Calculated properties

* Ti$_{2}$NbVO$_{8}$ in No. 71: HSE06 (remark: doubtful) calculated widest gap in the density of states around E$_{F}$ 2.097 eV
* KTaN$_{2}$ in No. 122, neutral interstitial O atom, periodic cell with 32 atoms: HSE06 calculated widest gap in the density of states around E$_{F}$ 3.737 eV, calculated electronic gap between occupied and empty levels 3.737 eV [observed: undoped KTaN2 (Pbca): band gap 2.5 eV (powder, diffuse reflectance)]
* Al$_{3}$PAsSb in No. 20, Mg at the Al position (next to 2 P and 2 Sb), substituted fraction x = 1/12: HSE06 calculated widest gap in the density of states around E$_{F}$ 1.540 eV, calculated electronic gap between occupied and empty levels 0.000 eV
* Ga$_{3}$Al$_{4}$P$_{6}$As in No. 160, neutral Al-on-Ga antisite (next to 1 As and 3 P), periodic cell with 42 atoms: PBEsol calculated widest gap in the density of states around E$_{F}$ 1.031 eV, calculated electronic gap between occupied and empty levels 1.031 eV